DFT results

Crystal	Space group	Case	Theory	Remark	Result	experiment
intermetallic FePd3	P4/mmm, No. 123	-	vdW-DF2	not the ground state	density of states within about 0.2 eV of the Fermi level 0.697 states/eV per atom; mean Fermi velocity 4.900 10⁵ m/s; spin polarisation near the Fermi level -47.19 %; largest spin moment on one atom 3.006 μB	FePd3 (AuCu3 type, Pm-3m): ordered moment = 2.73 μB (for Fe, literature value, atomic order possibly incomplete)
Si3C2Ge	Imm2, No. 44	-	LDA	-	calculated band gap 0.00 eV	-
vanadium manganese gallium nitride V3Mn3Ga2N2	P-4m2, No. 115	-0.5% biaxial strain in the (110) plane	PBE	-	density of states within about 0.2 eV of the Fermi level 0.860 states/eV per atom; spin polarisation near the Fermi level -2.98 %; largest spin moment on one atom 1.840 μB; energy relative to the unstrained cell 0.625 meV/atom; mean in-plane stress, positive in tension -1.661 GPa	-
tantalum chromium nitride Ta4Cr2N3	C2/m, No. 12	-	LDA	-	calculated band gap 0.00 eV	-
rock-salt zinc oxide	Fm-3m, No. 225	-0.8% biaxial strain in the (001) plane	WC	doubtful	hole mass (harmonic mean over directions) 0.751 m_e	unstrained ZnO (wurtzite, P63mc): hole mass = 0.59 m_e (single value)
vanadium aluminum selenide V4AlSe8	F-43m, No. 216	-	r2SCAN	doubtful: the average over energy may be far from the value at the Fermi level itself, and can even change the other way	spin polarisation near the Fermi level 25.53 %	-
Bi5SbSe2Te7	P3m1, No. 156	-0.5% biaxial strain in the (0001) plane	HSE06@PBE	-	calculated smallest direct gap 0.361 eV	-
strontium hafnium ruthenium oxide Sr2HfRuO6	P4/mmm, No. 123	-	rVV10	-	volume 13.5 Å³/atom	-
barium strontium hafnium oxide BaSrHf2O6	Fm-3m, No. 225	-	optB88-vdW	-	lowest optical phonon at the zone centre (negative if imaginary) -125.6 cm⁻¹	-
IrPb	R-3m	-	r2SCAN	-	density of states within about 0.2 eV of the Fermi level 0.635 states/eV per atom; mean Fermi velocity 5.713 10⁵ m/s; energy relative to the P6/mmm structure 342.4 meV/atom	-
intermetallic Zr2PtNiSn2	R3m, No. 160	+3% uniaxial strain along [1-100], other dimensions held	r2SCAN	-	hole mass (harmonic mean over directions) 0.505 m_e	-
sodium lithium niobium oxide NaLiNb2O6	R32, No. 155	-	PBE	-	formation energy -2.54 eV/atom	-
potassium cadmium iodide KCdI3	Pm-3m, No. 221	at 6 GPa	PBEsol	-	lowest optical phonon at the zone centre (negative if imaginary) -28.47 cm⁻¹	-
intermetallic NaPt3Al	P6/mmm, No. 191	-1% uniaxial strain along [0001]	PBE	-	lattice constant a 5.527 Å; lattice constant c 6.603 Å; density 12.08 g/cm³; mean distance to the nearest neighbour 2.619 Å; shortest distance from Pt to its first shell of neighbours 2.488 Å; longest distance from Pt to its first shell of neighbours 2.488 Å	-
8H-zinc sulfide	-	-4.5% biaxial strain in the (0001) plane	MACE-MPA-0 (machine-learned potential)	-	energy relative to the unstrained cell 42.19 meV/atom; mean in-plane stress, positive in tension -7.941 GPa	-
AgBP2S6	-	sheet, +1.5% biaxial strain in its plane	r²SCAN+rVV10	-	electron affinity 4.50 eV	-
barium indate	Ima2, No. 46	+1.5% uniaxial strain along [001]	MACE-MPA-0+D3(BJ) (machine-learned potential)	-	volume 17.5 Å³/atom	unstrained Ba2In2O5 (Ima2): volume = 16.97 Å³/atom (diffraction)
Na2PO8Cl	P3, No. 143	-	SevenNet-0 (machine-learned potential)	-	volume 24.5 Å³/atom	-
LaBi2O4Cl	P4/mmm, No. 123	-	PBEsol	-	hole mass (harmonic mean over directions) 0.996 m_e	-
tungsten molybdenum silicide W3MoSi8	P2/m, No. 10	+0.8% uniaxial strain along [001]	PBEsol	-	lattice constant a 4.511 Å; lattice constant b 4.524 Å; lattice constant c 7.899 Å; density 8.983 g/cm³; mean distance to the nearest neighbour 2.592 Å; shortest distance from W to its first shell of neighbours 2.606 Å	-
sodium thioarsenate	I-43m, No. 217	-	r²SCAN+D3(BJ)	-	volume 21.1 Å³/atom	-
indium gallium antimonide InGaSb2	P3m1, No. 156	-	PBEsol	-	formation energy -0.06 eV/atom	-
potassium scandium hafnium oxide KScHf2O6	I-42m, No. 121	-	SevenNet-0 (machine-learned potential)	without LO-TO splitting	highest zone-center phonon 797 cm-1	-
indium antimonide	-	+3% biaxial strain in the (001) plane, other dimensions held	PET-OMat-S (machine-learned potential)	-	energy relative to the unstrained cell 14.41 meV/atom; mean in-plane stress, positive in tension 2.035 GPa	-
tantalum niobium nitride TaNbN	P3m1, No. 156	-	PET-OMAD-S (machine-learned potential)	without LO-TO splitting	highest zone-center phonon 571 cm-1	-
titanium niobium tungsten carbide TiNb5W2C4	Pm, No. 6	+1.6% uniaxial strain along [001]	PBEsol	-	lattice constant a 4.825 Å; lattice constant b 3.043 Å; lattice constant c 10.85 Å; density 9.672 g/cm³; mean distance to the nearest neighbour 2.136 Å; shortest distance from Nb to its first shell of neighbours 2.151 Å	-
SnSi7C4Ge4	P3m1	at 5 GPa	SevenNet-0 (machine-learned potential)	doubtful: it relaxed to a cell whose proportions differ from the given one's by over 8%	volume 14.4 Å³/atom	-
Zr2GeO3	P-6m2, No. 187	-	LDA	-	density of states within about 0.2 eV of the Fermi level 0.487 states/eV per atom	-
indium gallium phosphide InGa3P4	Cm, No. 8	+2.4% biaxial strain in the (100) plane	PBEsol	-	lattice constant a 12.87 Å; lattice constant b 4.010 Å; lattice constant c 6.965 Å; density 4.205 g/cm³; mean distance to the nearest neighbour 2.387 Å; shortest distance from P to its first shell of neighbours 2.352 Å	-
MgZnSiO4	I212121	+4.5% shear strain between [010] and [100]	PBEsol+D3	-	electron effective mass 0.36 m_e	-
nickel zinc manganese oxide Ni3ZnMn4O12	R-3, No. 148	-	PBE+U	-	formation energy -1.50 eV/atom	-
anatase-type zirconia	-	+1.5% uniaxial strain along [001]	GW (G0W0@PBEsol)	-	calculated band gap 5.83 eV	unstrained ZrO2 (phase not stated): band gap = 5.7 eV (approximate)